{"compound": "Ru2PtNi", "space_group": "P4mm", "system": "under biaxial strain of +2.4% in the (001) plane", "method": "MACE-MPA-0 (machine-learned potential)", "volume [Å^3/atom]": 14}
{"compound": "MgLu2Se4", "space_group": "Fd-3m", "method": "DFT (PBE)", "volume [Å^3/atom]": 27}
{"compound": "AuIn2Sn2Sb", "space_group": "R3m", "system": "under biaxial strain of +2.4% in the (0001) plane", "method": "r2SCAN meta-GGA", "volume [Å^3/atom]": 28}
{"compound": "rocksalt aluminum arsenide", "method": "GFN1-xTB (tight binding)", "volume [Å^3/atom]": 17, "expt.": "AlAs (F-43m): volume 22.67 Å³/atom (diffraction)"}
{"compound": "Sc3In2N5", "space_group": "R-3m", "method": "DFT (PBE)", "volume [Å^3/atom]": 12}
{"compound": "Ga3AlAs4", "space_group": "P-4m2", "system": "under biaxial strain of +1% in the (001) plane", "method": "PET-OMat-S (machine-learned potential)", "volume [Å^3/atom]": 24}
{"compound": "InScN2", "space_group": "P3m1", "system": "uniaxially strained by -2% along [1-100]", "method": "rev-vdW-DF2", "volume [Å^3/atom]": 15}
{"compound": "In2Ga2SeTe3", "space_group": "Fmm2", "method": "MACE-MPA-0 (machine-learned potential)", "volume [Å^3/atom]": 30}
{"compound": "Ru3Pt", "space_group": "P-6m2", "method": "DFT (PBEsol)", "volume [Å^3/atom]": 14}
{"compound": "Mg2PtPd", "space_group": "Fm-3m", "method": "rSCAN", "volume [Å^3/atom]": 16}
{"compound": "Ag3Cu3Sn2", "space_group": "Pmm2", "method": "AM05", "volume [Å^3/atom]": 16}
{"compound": "MgZnO2", "space_group": "Pmn21", "system": "-2% uniaxial strain along [010]", "method": "rigid-ion Morse (force field)", "volume [Å^3/atom]": 12}